DFT results

Q: What does hybrid DFT (HSE06) give for TiPt$_{4}$SSe$_{9}$ (P3m1, trigonal) (remark: doubtful: it includes the strain energy of another functional's geometry)?
A: The formation energy is -0.65 eV/atom.

As measured, Ti2V2C3N (alloy, Fm-3m) has a Poisson's ratio of 0.2 (sound velocity).
Task: estimate the MACE-MPA-0 (machine-learned potential) result for Ti$_{2}$V$_{2}$C$_{3}$N (R-3m, rhombohedral).
Answer: elastic tensor component C$_{44}$ 215.6 GPa, ν (Hill average) 0.243, longitudinal sound speed in the polycrystalline material 10.09 km s⁻¹, isotropic aggregate V$_{S}$ 5.875 km s⁻¹ and Debye temperature Θ$_{D}$ from the average sound velocity 918.4 K

Q: What does DFT (r2SCAN) give for Ta$_{5}$Mo$_{3}$N$_{8}$ (Amm2, orthorhombic)?
A: The volume is 10.4 Å3/atom.

Task: estimate the hybrid DFT (HSE06) result for Rb4CdAs2 (R-3m).
Answer: volume 43.8 Å3/atom